First-principles data

Compound	Symmetry	System	Method	Remark	Result	experiment
InAlO3	R3	-	PBE+D4	doubtful: it includes the strain energy of another functional's geometry	formation enthalpy -2.32 eV per atom	-
β-MoGe2	-	(001) biaxial strain, ε = +0.5%	DFT-PBEsol	-	lattice parameter a 3.313 Å; c-axis length 8.171 Å; mass density 8.932 g cm⁻³; nearest-neighbor distance averaged over all atoms 2.665 Å; shortest Ge nearest-neighbour distance 2.652 Å; distance from Ge to its farthest first-shell neighbor 2.760 Å	unstrained MoGe2 (MoSi2 type, I4/mmm): a = 3.31 Å (high-temperature phase); unstrained MoGe2 (β, MoSi2 type, I4/mmm): density 8.91 g/cm³ (X-ray)
rhombohedral ordered LiNb0.5Ta0.5O3	R-3	-	DFT-PBE	-	formation enthalpy -2.65 eV per atom	-
GeSn2N4	P21/m	+3% uniaxial strain along [001]	DFT-r2SCAN	-	lattice parameter a 8.504 Å; unit-cell parameter b 3.300 Å; c-axis length 8.873 Å; mass density 5.657 g cm⁻³; nearest-neighbor distance averaged over all atoms 1.926 Å; shortest N nearest-neighbour distance 1.835 Å	-
cubic Ca3NF3	Pm-3m	-	PET-MAD-S 1.6 (machine-learned potential)	without LO-TO splitting	highest phonon wavenumber at q = 0 (without LO–TO splitting) 378 cm⁻¹	-
Ba3SrNb2O9	P63/mmc	-1.5% biaxial strain in the (0001) plane	DFT-r2SCAN	-	energy relative to the unstrained structure 4.658 meV atom⁻¹; average in-plane normal stress (+ tensile, − compressive) -2.798 GPa	-
t-Te	-	(10-10) biaxial strain, ε = +1%	SevenNet-0+D3(BJ) (machine-learned potential)	doubtful; without LO-TO splitting	highest phonon wavenumber at q = 0 (without LO–TO splitting) 123 cm⁻¹	unstrained Te (crystalline tellurium, P3121): highest zone-centre phonon 142 cm⁻¹ (Raman scattering)
rhombohedral ordered AlAs0.5Sb0.5	R3m	-	MACE-MPA-0 (machine-learned potential)	without LO-TO splitting	highest phonon wavenumber at q = 0 (without LO–TO splitting) 332 cm⁻¹	-
monoclinic ordered W0.25Mo0.75S1.25Se0.75	Cm	biaxially strained by +1.5% in the (100) plane, cell otherwise fixed	r2SCAN+D3(BJ)-ATM	-	theoretical smallest direct gap 1.494 eV	-
orthorhombic Be2HgS2Se	Imm2	-	DFT-PBEsol	-	directional harmonic mean hole mass ⟨1/mh*⟩⁻¹ 0.710 m_0	-
trigonal Sn3S5Se	P3m1	+3% strain applied along the [0001] axis	PBE+D3(BJ)	-	strain averaged over the two transverse directions -0.231 %	-
trigonal ZnHg2STe2	P3m1	-	PET-OMat-S (machine-learned potential)	-	softest optical mode frequency at q = 0 (negative if unstable) 17.72 cm⁻¹	-
BaBi2	Cmcm	-	BLYP	-	formation enthalpy -0.70 eV per atom	-
RuCuAl4	P4/mmm	-1.5% biaxial strain in the (110) plane	PET-OMAD-S (machine-learned potential)	-	cell volume per atom 16.1 Å³/atom	-
CuH	P63mc	-	DFT-PBE	-	cell volume per atom 8.1 Å³/atom	volume 8.36 Å³/atom (diffraction)
ScNbO4	P21/c	-	vdW-DF	-	theoretical VBM–CBM gap 2.24 eV	ScNbO4 (P2/c): optical gap 4.8 eV (from a fit with excitons, not a Tauc plot, at room temperature, by diffuse reflectance, on a powder)
AlZrN2	P-3m1	on the lattice of AlMoN2	DFT-PBEsol	-	nearest-neighbor distance averaged over all atoms 2.043 Å; average distance from the Zr site to its 6 nearest neighbors 2.221 Å	-
trigonal ReTiS3Se	P3m1	at p = 1.5 GPa	rev-vdW-DF2	-	D(E) averaged from about 0.2 eV below to about 0.2 eV above EF 0.678 states/eV per atom	-
monoclinic Mn2PBr	Cm	+1% strain applied along the [100] axis	DFT-PBE	-	cell volume per atom 20.0 Å³/atom	-
ZrSn2SiO8	P3m1	-	rigid-ion Morse (force field)	without LO-TO splitting	highest phonon wavenumber at q = 0 (without LO–TO splitting) 1074 cm⁻¹	-
tetragonal WZrSe5	I4mm	at p = 6 GPa	GFN1-xTB (tight binding)	-	D(E) averaged from about 0.2 eV below to about 0.2 eV above EF 0.547 states/eV per atom	-
ZrHf2S2Se4	-	2D sheet	DFT (LDA)	doubtful	CBM depth below vacuum 5.22 eV	-
C5Si	P-3m1	-	HSE06@PBE	-	theoretical VBM–CBM gap 1.62 eV	-
B2 IrAl	Pm-3m	at 8 GPa	DFT-r2SCAN	-	unscreened plasma energy averaged over polarisation directions 4.361 eV; bulk resistivity × MFP, directional mean 24.21 10⁻¹⁶ Ω m²	-